## cubic YPt2 in Fd-3m
r2SCAN results
V/N: 18.7 A^3/atom
observed: volume = 18.12 Å³/atom (diffraction)

## Hf2CrCN2 in I4/mmm
MACE-MPA-0 (machine-learned potential) results
remark: not the ground state
c44: 103.7 GPa
Voigt-Reuss-Hill Poisson ratio ν_VRH: 0.284
isotropic aggregate V_P: 6.020 km/s
speed of sound (shear waves, polycrystal): 3.308 km/s
Debye temperature derived from elastic moduli: 497.3 K

## Ga3PAs2 in Cmc21
PBEsol results
reciprocal of the direction-averaged inverse hole effective mass: 0.147 m0

## tetragonal Ba3Mg2Bi3 in P-4m2
PBE results
V/N: 40.1 A^3/atom

## trigonal Zr3Mn8Si in P3m1, magnetic ordering: ferromagnetic
PBE results
N(E) within ~0.4 eV of E_F: 1.181 states/eV per atom
spin polarisation of the electronic states near the Fermi level: 3.89 %
highest spin moment of any atom: 1.011 Bohr magnetons

## tetragonal MgSn3O4 in P4mm, external pressure of 0.5 GPa
SCAN results
effective mass of electrons: 0.45 m0

## bcc Ca
PBEsol results
N(E) within ~0.2 eV of E_F: 1.548 states/eV per atom
mean Fermi speed: 2.966 10⁵ m/s
total energy with respect to the I4/mmm structure: 1.05 meV atom⁻¹

## tetragonal Y2Sc5AlN8 in P4/mmm
PBEsol results
V/N: 11.7 A^3/atom

## rhombohedral MnBi2Se2Te2 in R3m
PBE+D3(BJ) results
highest spin moment of any atom: 4.210 Bohr magnetons

## trigonal NaBiTe2 in P3m1
PET-OMat-S (machine-learned potential) results
bulk modulus B: 15 GPa

## PtFe6Ge2O9 in I-42m
PBE+U results
unit cell dimension a: 7.041 angstrom
c: 10.05 angstrom

## rhombohedral In5PAs4 in R3m, +2.25% shear deformation between [11-20] and [1-100]
PBEsol results
⟨d_NN⟩: 2.602 angstrom
shortest center-to-vertex distance in the As coordination polyhedron: 2.620 angstrom
maximum first-shell bond length around arsenic: 2.637 angstrom

## tetragonal GaAl6Sb7 in I-4m2, under biaxial strain of +1% in the (001) plane
PBE results
reciprocal of the direction-averaged inverse hole effective mass: 0.151 m0

## monoclinic Co4NiSi10 in C2/m, ε_[001] = +0.8%, uniaxial
PBE results
N(E) within ~0.4 eV of E_F: 0.290 states/eV per atom
strain energy per atom: 0.358 meV atom⁻¹
uniaxial stress (tension positive): 1.090 GPa

## hexagonal Pb5HgTe6 in P-6m2
MACE-MPA-0 (machine-learned potential) results
remark: without LO-TO splitting
ω_max(Γ): 111 cm^-1

## rhombohedral Tl3SbS3 in R3m
r2SCAN results
remark: doubtful: it includes the strain energy of another functional's geometry
formation enthalpy: -0.43 eV per atom